First-principles data

1. monoclinic Y6NS5 (C2/m): r2SCAN volume per atom 20.1 A^3/atom
2. tetragonal ZnPdTi2 (I4/mmm): r2SCAN volume per atom 15.4 A^3/atom
3. cubic AlLa3 (Pm-3m): r2SCAN volume per atom 31.0 A^3/atom
4. tetragonal ZnZr4Sc5 (P4/mmm): r2SCAN volume per atom 22.7 A^3/atom
5. LaCu4As3 (P4/mmm): r2SCAN volume per atom 17.4 A^3/atom
6. Ti8C3N3S2 (P-3m1): r2SCAN volume per atom 11.0 A^3/atom
7. monoclinic AcCN2Br (P21/m): r2SCAN volume per atom 18.4 A^3/atom
8. Ag4Te3Se2 (C2/m): r2SCAN+rVV10 volume per atom 26.6 A^3/atom
9. tetragonal Cr4UC4 (I4/m): r2SCAN volume per atom 10.9 A^3/atom
10. orthorhombic In5Ba2As5 (Pnma): r2SCAN+rVV10 volume per atom 28.3 A^3/atom [experiment: volume = 28.03 Å³/atom (293 K, diffraction)]
11. monoclinic V2K4O5S2 (C2/m): r2SCAN volume per atom 20.8 A^3/atom
12. triclinic NbOTe4Cl4 (P-1): r2SCAN+rVV10 volume per atom 28.9 A^3/atom [experiment: volume = 28.48 Å³/atom (200 K, diffraction)]